First-principles data

Na6S5O (P3), +2% uniaxial strain along [1-100] by MACE-MPA-0 (machine-learned potential) -> volume per atom 23 Å3/atom
wurtzite germanium carbide (P6_3mc, no. 186) by r²SCAN -> volume per atom 12 Å3/atom
MoAg (P-6m2) by MACE-MPA-0 (machine-learned potential) -> volume per atom 16 Å3/atom
willemite-II trisilicon tetranitride by PW91 -> volume per atom 10 Å3/atom [experiment: Si3N4 (P63/m): volume = 10.40 Å³/atom (295 K, diffraction)]
2H-elemental silicon by Tersoff (force field) -> volume per atom 20 Å3/atom [experiment: Si (Fd-3m): volume = 20.02 Å³/atom (diffraction)]
Sc2InN3 (P-3m1, no. 164), uniaxially strained by +2% along [0001] by r²SCAN -> volume per atom 12 Å3/atom
matlockite-type SrFBr, uniaxially strained by -2% along [110] by r²SCAN -> volume per atom 22 Å3/atom
CsCl-type argentous fluoride, (001) in-plane biaxial strain of -2% by GGA-PBEsol -> volume per atom 13 Å3/atom [experiment: unstrained AgF (Fm-3m): volume = 14.89 Å³/atom (diffraction)]